DFT (PBEsol) gives tetragonal LiCd<sub>3</sub> (No. 139) (wavelength: 300, thickness: 10) a minimum ħω_p over polarizations of 7.83 eV, a R(300 nm) of 73 %, a plasmonic figure of merit −ε′/ε″ at 300 nm of 1.86, a CIE L* of 92, an a* of -2 and a b* (yellowness/blueness) of -2. r2SCAN meta-GGA predicts that tetragonal NaNdO<sub>2</sub> (No. 141) has a mean atomic volume of 15 Å3/atom. HSE06 hybrid DFT gives cubic stannous fluoride (No. 225) a calculated energy gap of 4.4 eV. r2SCAN+rVV10 predicts that cubic MgPtPb (No. 216) has a theoretical density of 10.75 g/cm³, an E<sub>hull</sub> (compound itself excluded from the hull) of 95 meV per atom, an energy of cohesion of 4.17 eV per atom and a Fermi-level density of states of 0.42 per eV per atom. r2SCAN meta-GGA gives monoclinic RbLaPdO<sub>3</sub> (No. 12) a conduction-band density of states effective mass of 1.74 m_0, a minimum directional electron effective mass of 0.18 m_0, a m*<sub>e</sub> along the heaviest axis of 31.69 m_0, an energy separation to the next conduction band at the CBM of 0.25 eV, a m*<sub>DOS</sub>,h of 6.67 m_0 and a minimum eigenvalue of the hole effective-mass tensor of 1.26 m_0. r2SCAN meta-GGA predicts that cubic NaTcO<sub>3</sub> (No. 221) has an optical transmission window width above the lowest-energy plasmon of 0.42 eV, a photon-energy span of the hyperbolic band of 0.00 eV, a C* value in CIELAB colour space of 72, a CIE L* of 75, an a* of 17 and a b* (yellowness/blueness) of 70. r2SCAN+rVV10 predicts that rhombohedral K<sub>2</sub>Sn(BO<sub>3</sub>)<sub>2</sub> (No. 166) has a frequency of the softest optical mode at the Brillouin-zone center of 87 cm⁻¹ and a maximum zone-center phonon frequency with LO-TO splitting of 1398 cm⁻¹. r2SCAN+rVV10 predicts that hexagonal YCuSi (No. 194) has a mean atomic volume of 18 Å3/atom. Experimentally, YCuSi (P63/mmc) has a volume of 18.49 Å³/atom (diffraction). r2SCAN meta-GGA gives orthorhombic Pd<sub>2</sub>As (No. 36) a formation energy of -0.4 eV per atom. r2SCAN meta-GGA predicts that rhombohedral Ca<sub>4</sub>N<sub>2</sub>IBr (No. 166) (remark: without LO-TO splitting) has an ω<sub>max</sub>(Γ) of 485 cm⁻¹. a learned potential, on a structure that the potential relaxed and DFT didn't predicts that Li2Nb2N3H (R-3m) has a volume after relaxation with a machine-learning interatomic potential instead of DFT of 10.07 Å3/atom, an energy of formation ΔE<sub>f</sub> from a machine-learned interatomic potential at the geometry optimized with that potential rather than DFT of -0.866 eV per atom and a ML-potential decomposition energy (negative if stable, structure relaxed by the potential and not by DFT) of 147 meV per atom. r2SCAN meta-GGA predicts that tetragonal RbAg<sub>2</sub>PO<sub>4</sub> (No. 121) has a theoretical density of 5.50 g/cm³, an E<sub>hull</sub> (compound itself excluded from the hull) of -7 meV per atom and an energy of cohesion of 4.27 eV per atom.